DFT results

Calculations on tetragonal MgPd4Zn3 (space group #123) with MACE-MPA-0 (machine-learned potential) yield a cell volume per atom of 14.8 Å³/atom.

With PET-OMAD-S (machine-learned potential), we obtain for VW4Ge3 (space group I4/mcm) a bulk modulus K of 234 GPa.

With PBEsol+SOC, we obtain for tetragonal MnRu5Ga4 (space group #123) a N(E) within ~0.2 eV of EF of 0.740 states/eV per atom, a largest on-site spin moment of 2.588 Bohr magnetons and a maximum magnitude of the site-projected orbital moment of 0.025 Bohr magnetons.

Calculations on trigonal Ta2SnS4Se2 (space group #156) with HSE06+D3(BJ) yield a N(E) within ~0.2 eV of EF of 0.397 states/eV per atom.

Calculations on plattnerite (plumbic oxide) (+2% biaxial strain in the (001) plane) with r2SCAN yield a unit-cell parameter a of 5.093 Å, a unit cell dimension c of 3.358 Å, a density of 9.121 g/cc, a nearest-neighbor distance averaged over all atoms of 2.176 Å, a distance from lead to the closest atom in its first coordination shell of 2.176 Å and a longest Pb bond length in the first coordination shell of 2.216 Å. When unstrained PbO2 (plattnerite, P42/mnm) is measured, a = 4.952, c = 3.386 Å. When unstrained PbO2 (tetragonal, P42/mnm) is measured, the density is 9375 kg/m³ (293 K).

With PBEsol+D3(BJ), we obtain for monoclinic C4H8CuN2O4 (space group #14) (at 4 GPa) a magnetization M of 0.05 μ_B/atom.

With LDA+SOC, we obtain for tetragonal LaMnPdSb2 (space group #129) a magnetization M of 0.64 μ_B/atom.

With r2SCAN, we obtain for trigonal In6N3PAs2 (space group #156) (P3m1 order with 17% unlike pairs) a cell volume per atom of 21.1 Å³/atom.

With HSE06, we obtain for orthorhombic Ba2MgAs2 (space group #72) a calculated band gap Eg of 1.31 eV.

Calculations on tetragonal TaRuCo2 (space group #139) (+0.8% biaxial strain in the (001) plane) with LDA (VWN) yield a N(E) within ~0.2 eV of EF of 0.896 states/eV per atom and a ⟨vF⟩ of 2.814 10⁵ m/s.

With B3LYP, we obtain for Zn3InAlSe6 (space group R3) (+3% biaxial strain in the (0001) plane) a lowest photon energy hν with α ≥ 10 μm⁻¹ of 3.656 eV, a 589 nm reflectivity of 19.16 %, a refractive index at 589 nm of 2.557, an optical constant k at λ = 589 nm of 0.000, a refractive index at 193 nm of 2.354 and an optical constant k at λ = 193 nm of 1.642.

Calculations on calcite-type iron(III) borate with MACE-MPA-0 (machine-learned potential) yield a cell volume per atom of 9.3 Å³/atom. In the lab, it shows a volume of 8.95 Å³/atom (diffraction).

With AM05, we obtain for hexagonal Ni6Ge2Si (space group #189) a N(E) within ~0.2 eV of EF of 0.359 states/eV per atom.

With r2SCAN, we obtain for HfSiC2 (space group R3m) (+1.5% uniaxial strain along [0001]) a unit-cell parameter a of 3.290 Å, a unit cell dimension c of 67.50 Å, a density of 7.263 g/cc, a nearest-neighbor distance averaged over all atoms of 1.992 Å, a distance from silicon to the closest atom in its first coordination shell of 1.894 Å and a longest Si bond length in the first coordination shell of 1.996 Å.

Calculations on hexagonal TiCrAs (space group #189) with LAK yield a cell volume per atom of 14.2 Å³/atom.

With r2SCAN, we obtain for orthorhombic Yb3Ag2HgGe3 (space group #44) a cell volume per atom of 21.1 Å³/atom.